Simulation summary

Crystal & Space group & Case & expt. & Functional & Remark & Result \\
\hline
ordered Nb₀.₅Ta₀.₅Ir₃ & P-6m2, #187 & - & - & DFT (LDA) & doubtful: it includes the strain energy of another functional's geometry & formation energy -0.64 eV/atom \\
BaLi₄Bi₂ & R-3m, #166 & - & - & DFT-HSE06 & - & calculated band gap 0.87 eV \\
Ca₂In₃MnS₈ & R-3m, #166 & - & - & PBEsol+DMFT & - & largest lasting moment of a d shell in the paramagnet 4.106 μB; largest instantaneous moment of a d shell 4.210 μB \\
C₃H₃BrN₂S₃ & P2₁/m, #11 & - & - & DFT (LDA) & doubtful: it includes the strain energy of another functional's geometry & formation energy 0.04 eV/atom \\
Zr₂Ti₂Ru₃N₇ & R3m, #160 & -1% biaxial strain parallel to (0001) & - & r2SCAN+SOC & - & density of states within about 0.4 eV of the Fermi level 0.319 states/eV per atom \\
NiCu₅ & Cmmm, #65 & under 5 GPa pressure & - & DFT-PBEsol & - & density of states within about 0.2 eV of the Fermi level 0.377 states/eV per atom; shear modulus (Hill average) 71.38 GPa; Young's modulus (Hill average) 191.7 GPa; Poisson's ratio (Hill average) 0.343; longitudinal speed of sound in a polycrystal 5.571 km/s; transverse speed of sound in a polycrystal 2.724 km/s \\
Nb₂Co & P-3m1, #164 & -1% biaxial strain parallel to (0001) & - & DFT-PBEsol & - & energy relative to the unstrained cell 2.873 meV/atom; mean in-plane stress, positive in tension -2.797 GPa \\
Sr2AgPd3Al4 & P-4m2 & - & - & revTPSS & doubtful: it includes the strain energy of another functional's geometry & formation energy -0.53 eV/atom \\
Mg₃Cd₂ZnSe₆ & P3m1, #156 & - & - & DFT-HSE06 & - & formation energy -1.09 eV/atom \\
Ge₄Sb₂S₇ & R-3m, #166 & -1% axial strain in the [1-100] direction & - & rev-vdW-DF2 & - & volume 21.5 Å³/atom \\
Y₃Ni₂MnAl₃ & P-62m, #189 & - & - & SevenNet-0 (machine-learned potential) & - & volume 18.4 Å³/atom \\
CeRu₂As₂ & I4/mmm, #139 & ε_biax = +2% in the (001) plane, all other strains zero & unstrained CeRu2As2 (I4/mmm): saturation moment per atom 0.234 μB (powder, in a saturating field, along c, 2 K, high-field magnetisation along the easy axis) & DFT-r2SCAN & - & magnetic moment 0.14 μB/atom \\
PbGeTeO6 & P-6c2 & on the lattice of BaGeTeO6 & - & HSE06+BSE & - & refractive index at 589 nm with excitons 2.157 \\
Ba₂IrO₄ & P4/mmm, #123 & - & Ba2IrO4 (I4/mmm): ordered moment 0.34 μB (for Ir, muon spin rotation) & DFT-r2SCAN & - & largest spin moment on one atom 1.680 μB \\
Pb3ZnS4 & Pmn21 & on the lattice of Pb3SnS4 & - & DFT-HSE06 & - & mean distance to the nearest neighbour 2.608 Å; mean distance from the Zn site to its 6 nearest neighbours 2.873 Å \\
Ti₃Ge & Pm-3n, #223 & - & - & DFT-r2SCAN & - & formation energy -0.44 eV/atom \\
MnBAsO & Pmc2₁, #26 & under 3 GPa pressure & - & PBEsol+U & - & largest spin moment on one atom 4.127 μB \\
Y₂Au₅P₂ & P4/mmm, #123 & - & - & DFT-PBEsol & - & lowest optical phonon at the zone centre (negative if imaginary) 25.17 cm⁻¹ \\
TaMo₇ & P4/mmm, #123 & - & - & PET-MAD-S 1.6 (machine-learned potential) & - & shear modulus (Hill average) 95.65 GPa; Young's modulus (Hill average) 242.7 GPa; elastic constant C11 301.5 GPa; elastic constant C12 115.1 GPa; elastic constant C13 108.0 GPa; elastic constant C33 310.2 GPa \\
Zn4SSe3 & P3m1 & - & - & DFT-PBEsol & - & shear modulus (Hill average) 29.15 GPa; Young's modulus (Hill average) 76.48 GPa; elastic constant C11 108.7 GPa; elastic constant C12 51.42 GPa; elastic constant C13 39.91 GPa \\
Mo₂FeGaN & P4/mmm, #123 & using the Cr₂FeGaN cell parameters & - & PET-OMat-S (machine-learned potential) & - & bulk modulus 420 GPa \\
Ti₄IrCo & P4/mmm, #123 & - & - & SevenNet-0 (machine-learned potential) & - & bulk modulus 184 GPa \\
Pb₂CdSnTe₄ & P2/m, #10 & - & - & DFT-HSE06 & doubtful: it includes the strain energy of another functional's geometry & formation energy -0.39 eV/atom \\
Ti₃Co₂Cu₂ & I4/mmm, #139 & under 3 GPa pressure & - & EAM (force field) & - & volume 13.7 Å³/atom \\